Calculated properties

We ran RPBE on the (0001) surface of 1T-RhTe2 (P-3m1) and found that its adsorption energy of O by RPBE is 2.07 eV, its adsorption energy of OH by RPBE is 0.89 eV and its adsorption energy of O less that of OH by RPBE is 1.18 eV.

We ran r2SCAN+rVV10 on BaPS<sub>4</sub> (P-1, no. 2) and found that its formation energy is -1.1 eV per atom.

We ran r2SCAN on K<sub>2</sub>Cu<sub>9</sub>S<sub>6</sub> (Pm, no. 6) and found that its formation energy is -0.5 eV per atom.

When Si_(1−x)Ge_x (x = 37%) doped with 10^19.4 cm⁻³ Ga and grown at 750 °C is calculated with our DFT code (r2SCAN) (remark: an upper limit), the log10 of the compensating charge per cm³ is 12.

We ran HSE06 on Na2Hg3S4 (Pbca) and found that its computed least direct gap is 2.22 eV.

When Chevrel-phase Mo<sub>3</sub>Se<sub>4</sub> is calculated with r2SCAN+rVV10, the computed band gap is 0.0 eV. Experiment gives it a band gap of 0 eV (Chevrel phase, a metal, no gap).

When FeGaO<sub>2</sub>Cl<sub>2</sub> (P2<sub>1</sub>, no. 4) is calculated with r2SCAN+U+rVV10, the exfoliation energy is 10.9 meV/Å² and the exfoliation energy without the dispersion term is 2.2 meV/Å².

When 1T-TiSe<sub>2</sub> is calculated with r2SCAN+D4, the volume is 22 Å³ per atom. Measurements on TiSe2 (P-3m1) find a volume of 21.60 Å³/atom (diffraction).

We ran VASP (PBEsol with hybrid band edges) on diamond (C), doped with 10^18.8 cm⁻³ B, grown at 1700 °C and found that its log10 of the holes per cm³ is 16.42, its log10 of the solubility per cm³ is 19.76 and its supersaturation is -0.654 eV.

When ThRhSb (F-43m) is calculated with r2SCAN+D4, the density is 10.17 g/cm³ and the energy above competing phases is -108 meV/atom.

When a neutral vacancy on the Si sublattice in orthorhombic SiS<sub>2</sub> (Ibam, no. 72) (μ_Si at the Si-rich limit) is calculated with r2SCAN, the formation energy is 5.0 eV.

We ran r2SCAN+rVV10 on ThSbTe (P4/nmm, no. 129) and found that its formation energy is -1.2 eV per atom.